Simulation summary

- rock-salt columbium carbide: RPBE volume 11.4 Å^3/atom; vs experiment: volume 11.16 Å³/atom (diffraction)
- WMoAl₁₀ in P312, uniaxial strain ∥ [11̄00]: +1.5%, transverse dimensions constant: PET-OMat-S (machine-learned potential) strain energy per atom 2.605 meV/atom, stress along the uniaxial loading direction (positive for tension) 3.630 GPa